{"formula": "rhombohedral CaCN₂", "sg": "R3̄m, no. 166", "case": "at 4 gigapascals", "xc": "DFT (PBEsol)", "hole effective mass (harmonic mean over directions) [m0]": 0.780, "elastic stiffness c11 [GPa]": 118.8, "elastic stiffness c12 [GPa]": 53.96, "elastic stiffness c13 [GPa]": 76.03, "elastic stiffness c33 [GPa]": 247.3}
{"formula": "cubic Zr₃TiNi₄Sn₄", "sg": "P4̄3m, no. 215", "xc": "DFT (PBE)", "S-wave velocity of the polycrystalline material [km/s]": 3.089, "θD from elastic constants [K]": 383.6}
{"formula": "tetragonal Si₂GeSn", "sg": "P4̄m2, no. 115", "case": "(001)-plane biaxial strain: -2%", "xc": "DFT (PBEsol)", "elastic stiffness c44 [GPa]": 55.69, "E_strain [meV atom⁻¹]": 7.645, "average in-plane stress (tensile positive) [GPa]": -2.610, "Poisson's ratio νH in the Hill approximation": 0.251, "longitudinal sound speed in the polycrystalline material [km/s]": 5.633, "S-wave velocity of the polycrystalline material [km/s]": 3.248}
{"formula": "luzonite-type InGa3P4", "sg": "P-43m", "xc": "LAK", "CBM effective mass [m0]": 0.15}
{"formula": "CuAu-ordered Ga2AsP", "sg": "P-4m2", "xc": "DFT (PBE)", "CBM effective mass [m0]": 0.07}
{"formula": "zinc-blende BeS", "sg": "F4̄3m, no. 216", "xc": "DFT (PBEsol)", "Hill shear modulus [GPa]": 66.06, "VRH-averaged elastic modulus E [GPa]": 161.5, "elastic stiffness c11 [GPa]": 159.8, "elastic stiffness c12 [GPa]": 65.50, "elastic stiffness c44 [GPa]": 82.83, "highest zone-center phonon frequency of the computed cell [cm-1]": 662.1}
{"formula": "tetragonal Sc₂InN₃", "sg": "I4/mmm, no. 139", "case": "uniaxial strain ε = -2.4% along [001]", "xc": "PET-OMAD-S (machine-learned potential)", "V/N [Å³ per atom]": 11.5}
{"formula": "hexagonal Ni₃O", "sg": "P6₃22, no. 182", "xc": "DFT (PBEsol)", "mass density [g/cm3]": 8.035, "mean NN distance [Å]": 1.930, "cell parameter a [Å]": 4.685, "c [Å]": 4.177, "mean distance between the oxygen site and the 6 closest atoms [Å]": 1.930}
{"formula": "cubic TaMo₃", "sg": "Pm3̄m, no. 221", "xc": "TPSS", "calculated VBM–CBM gap [eV]": 0.00}
{"formula": "AgI", "sg": "F-43m", "xc": "DFT (PBEsol)", "bulk modulus K [GPa]": 35, "expt.": "bulk modulus 24.3 GPa (cubic ZnS type, mean cation polyhedral modulus, equals crystal's by symmetry)"}
{"formula": "wurtzite BeO", "sg": "P6₃mc, no. 186", "case": "(0001)-plane biaxial strain: -0.5%", "xc": "DFT (PBEsol)", "perpendicular strain ε⊥ along the (0001) normal [%]": 0.191}
{"formula": "fluorite-type AuIn₂", "xc": "DFT (LDA)", "density of states within about 0.2 eV of the Fermi energy [states/eV per atom]": 0.333, "average Fermi velocity [10⁵ m/s]": 11.99}
{"formula": "GaAl2NSb2", "sg": "Cm", "xc": "DFT (LDA)", "formation energy per atom [eV atom⁻¹]": -0.33}
{"formula": "tetragonal TiWCN", "sg": "P4/mmm, no. 123", "xc": "PW91", "density of states within about 0.2 eV of the Fermi energy [states/eV per atom]": 0.455}
{"formula": "trigonal B₂AlP₂Sb", "sg": "P3m1, no. 156", "xc": "DFT (PBEsol)", "θD from elastic constants [K]": 560.0}
{"formula": "RuO2", "sg": "P42/mnm", "xc": "DFT (PBE)", "V/N [Å³ per atom]": 10.6, "expt.": "volume 10.45 Å³/atom (diffraction)"}
{"formula": "trigonal CaCd₂P₂", "sg": "P3̄m1, no. 164", "case": "(0001)-plane biaxial strain: +1.2%", "xc": "DFT (PBEsol)", "remark": "without LO-TO splitting", "highest optical phonon frequency at Γ [cm-1]": 251}
{"formula": "antifluorite Li₂Se", "sg": "Fm3̄m, no. 225", "xc": "DFT (PBEsol)", "longitudinal sound speed in the polycrystalline material [km/s]": 4.927, "S-wave velocity of the polycrystalline material [km/s]": 3.027, "θD from elastic constants [K]": 382.9}
{"formula": "hexagonal TaMo₂N₃", "sg": "P6̄2m, no. 189", "xc": "DFT (PBEsol)", "min. optical phonon freq. at Γ (imag. as negative) [cm-1]": 158.6, "phonon-induced electrical resistivity parallel to the basal plane at room temperature [micro-ohm cm]": 23.13, "phonon-limited resistivity along the c axis at room temperature [micro-ohm cm]": 23.54, "EPC constant λ": 0.695, "electron mean free path at room temperature [nm]": 3.937}
{"formula": "cubic LiAlGe", "sg": "F4̄3m, no. 216", "xc": "PET-OMAD-S (machine-learned potential)", "Hill shear modulus [GPa]": 43.98, "VRH-averaged elastic modulus E [GPa]": 105.7, "elastic stiffness c11 [GPa]": 110.0, "elastic stiffness c12 [GPa]": 33.42, "elastic stiffness c44 [GPa]": 48.25, "Poisson's ratio νH in the Hill approximation": 0.201}
{"formula": "zinc-blende BP", "case": "at 8 gigapascals", "xc": "hybrid DFT (HSE06)", "calculated VBM–CBM gap [eV]": 2.01, "expt.": "BP (F-43m) at ambient pressure: band gap 2.0 eV (300 K)"}
{"formula": "tetragonal TiWRuCu", "sg": "P4mm, no. 99", "xc": "MACE-MPA-0 (machine-learned potential)", "remark": "without LO-TO splitting", "highest optical phonon frequency at Γ [cm-1]": 224}
{"formula": "cubic MoV₂", "sg": "Fd3̄m, no. 227", "xc": "DFT (PBEsol)", "orientationally averaged unscreened plasma frequency [eV]": 4.395, "direction-averaged resistivity scaling figure of merit (ρ0λ) [10⁻¹⁶ Ω m²]": 11.74, "Poisson's ratio νH in the Hill approximation": 0.342, "longitudinal sound speed in the polycrystalline material [km/s]": 6.538, "S-wave velocity of the polycrystalline material [km/s]": 3.203, "θD from elastic constants [K]": 445.8}
{"formula": "cubic MoH₂", "sg": "Fm3̄m, no. 225", "xc": "DFT (PBE)", "density of states within about 0.2 eV of the Fermi energy [states/eV per atom]": 0.422, "average Fermi velocity [10⁵ m/s]": 5.583, "Hill shear modulus [GPa]": 92.67, "VRH-averaged elastic modulus E [GPa]": 242.3, "orientationally averaged unscreened plasma frequency [eV]": 7.217, "direction-averaged resistivity scaling figure of merit (ρ0λ) [10⁻¹⁶ Ω m²]": 5.693}